Formula & Space group & Case & Theory & Calculated smallest direct gap [eV] & experiment \\
\hline
Ag1 P1 S3(010) surface & C2/m, no. 12 & 13.5 Å thin film & RPBE & 1.649 & - \\
zirconium oxide(010) surface & Pnma, no. 62 & 3.4 Å thin film & PBE0@PBE & 7.192 & bulk ZrO2 (monoclinic, P21/c): smallest direct gap = 5.3 eV (electron energy loss spectroscopy) \\